Sc2Ni3IrGe4 [P-4m2] by r2SCAN → volume 15 Å³/atom
Ca2RhIr3Ga4 [P-4m2] by r2SCAN → volume 18 Å³/atom
ScInCl6 [C2] by r²SCAN+rVV10 → volume 26 Å³/atom
ScCu2Zn2 [I4/mmm] by r2SCAN → volume 15 Å³/atom
ZnInON [Pca2_1] by r2SCAN → volume 14 Å³/atom
MoGa3 [C2/m] by r2SCAN → volume 15 Å³/atom
C2H5N4O3PZn [P2_1/c] by r²SCAN+rVV10 → volume 11 Å³/atom [experimental value: volume = 11.30 Å³/atom (298 K, diffraction)]
TiNb4Al [P2_1/m] by r2SCAN → volume 17 Å³/atom
RbLi2Be2H7 [Pnma] by r2SCAN → volume 11 Å³/atom
Ca5(HAsO4)2(AsO4)2·4H2O [C2/c] by r2SCAN → volume 12 Å³/atom [experimental value: volume = 11.96 Å³/atom (diffraction)]
Pd5RhTe12 [C2/m] by r²SCAN+rVV10 → volume 26 Å³/atom
YFe2O4 [P-1] by r²SCAN+U → volume 13 Å³/atom
CoPtGe2 [Pmc2_1] by r2SCAN → volume 15 Å³/atom
MgPd14Sn [P4/mmm] by r2SCAN → volume 15 Å³/atom
NaHF2 [I4/mcm] by r2SCAN → volume 10 Å³/atom [experimental value: NaHF2 (R-3m): volume = 11.98 Å³/atom (diffraction)]
Ni2VSe3 [P21/m] by r²SCAN+rVV10 → volume 18 Å³/atom
Ca5Co2Sc2O12 [C2] by r²SCAN+U → volume 12 Å³/atom
La8Ge5Bi [I-4] by r2SCAN → volume 30 Å³/atom
CsHSO4 [P21/m] by r2SCAN → volume 16 Å³/atom [experimental value: CsHSO4 (P21/c): volume = 16.35 Å³/atom (diffraction)]
EuRu2P2 [I4/mmm] by r2SCAN → volume 17 Å³/atom
CaLaAuIn [F-43m] by r2SCAN → volume 28 Å³/atom
LiPd6Si4 [P-6m2] by r2SCAN → volume 15 Å³/atom
SnBSe3 [P1] by r²SCAN+rVV10 → volume 25 Å³/atom
LaNi2Ge3 [I4/mmm] by r2SCAN → volume 18 Å³/atom